DFT results

NaCl (common salt) by r2SCAN+rVV10 -> mean atomic volume 21.6 Å³/atom; vs measured: volume = 22.19 Å³/atom (diffraction)
Y4SiAs3 (Pm-3m) by r2SCAN -> net spin moment 0.00 μB per atom
K₂CaRhSi (P4/nmm, No. 129) by r2SCAN -> heat of formation -0.48 eV atom⁻¹
NbFeSb (F-43m) by r2SCAN -> calculated smallest direct band-gap energy Eg,dir 1.39 eV
SbCOI₃ (P4mm, No. 99) by r2SCAN+D4 -> heat of formation -0.28 eV atom⁻¹
LiCdGa₄ (P6̄m2, No. 187) by r2SCAN -> heat of formation -0.10 eV atom⁻¹
NaAlSi (P4/nmm) by r2SCAN -> heat of formation -0.14 eV atom⁻¹
RaPd₂P₂ (P4/mmm, No. 123) by r2SCAN -> phonon-limited resistivity at 300 K along the most conductive direction (r2SCAN) 15.08 micro-ohm cm, resistivity anisotropy ρ_max/ρ_min (r2SCAN) 3.63, electrical resistivity due to phonon scattering at 77 K, calculated with Ziman's formula and the r2SCAN functional 3.16 micro-ohm cm, phonon-limited temperature coefficient of resistivity α (r2SCAN, 300 K) 0.37 % per K, Drude relaxation time at 300 K (r2SCAN) 13.2 fs, ħω_p (r²SCAN) 4.32 eV
InSbF₆ (R3̄, No. 148) by a symmetry test for piezoelectricity -> absolute c-axis piezoelectric strain coefficient d33 0.0 pC/N, maximum longitudinal thickness-mode coupling k_t² 0.0 %, maximum d33 over all orientations 0.0 pC/N, maximum longitudinal piezoelectric stress coefficient e 0.00 C/m2, maximum longitudinal piezoelectric voltage coefficient 0 mV m/N, piezoelectric d coefficient for hydrostatic loading 0.0 pC/N
Li₂SiN₂ (I4̄2d, No. 122) by r2SCAN+rVV10 -> theoretical density 2.54 g/cm³, atomisation energy per atom 4.69 eV atom⁻¹
Sn₂S₃ (ditin trisulfide) (R3̄, No. 148) by r2SCAN+rVV10 -> mean atomic volume 25.0 Å³/atom; vs measured: Sn2S3 (Pnma): volume = 23.34 Å³/atom (diffraction)
Li₃Al₂Nb₃O₁₂ (R3, No. 146), gap: HSE06, wavelength: 589, thickness: 500 by r2SCAN with independent particles and HSE06's gap, at 589 nm -> sub-direct-gap refractive index n(589 nm) 2.16, refractive-index anisotropy Δn at 589 nm (when below the direct energy gap) 0.009
KLaTe₂ (I4₁/amd, No. 141) by r2SCAN+rVV10 -> heat of formation -1.69 eV atom⁻¹
NbRhP (Pnma, No. 62) by r2SCANh -> calculated energy gap 0.00 eV; vs measured: band gap = 0 eV (C37 (Co2Si type), a metal, no gap)
LiFeS₂ (I4̄2d, No. 122) by r2SCAN+rVV10 -> CBM effective mass 2.20 m_0
LaPdCd2 (Cmcm) by r2SCAN -> theoretical density 8.40 g/cm³, energy above the convex hull of competing phases -56 meV/atom, atomisation energy per atom 3.18 eV atom⁻¹, density of states at the Fermi level 0.41 per eV per atom
VTcO₆ (P1, No. 1) by r2SCAN (remark: without LO-TO splitting) -> highest optical phonon frequency at Γ 1000 1/cm
Na₂Sn(OH)₆ (disodium tin hexahydroxide) (R3̄, No. 148) by r2SCAN+rVV10 -> theoretical density 3.19 g/cm³, energy above the convex hull of competing phases 9 meV/atom, atomisation energy per atom 3.91 eV atom⁻¹; vs measured: density = 3 g/cm³ (hexagonal, single crystal)
LiSnSb (F-43m), wavelength: 300, thickness: 10 by PBEsol, from the optical spectrum -> plasma frequency of the Drude term 2.11 eV
CsBr₄Cl (P2₁/m, No. 11) by r2SCAN+rVV10 -> heat of formation -0.78 eV atom⁻¹
2H-SiC (P63mc) by r2SCAN, for one domain at 0 K -> absolute c-axis piezoelectric strain coefficient d33 0.6 pC/N
SrPd₂Ge₂ (I4/mmm, No. 139) by r2SCAN+rVV10 -> mean atomic volume 19.6 Å³/atom
ErBiO₃ (R3c, No. 161) by r2SCAN -> theoretical density 9.10 g/cm³, energy above the convex hull of competing phases 43 meV/atom
Y2CO (I41/amd) by r2SCAN -> net spin moment 0.00 μB per atom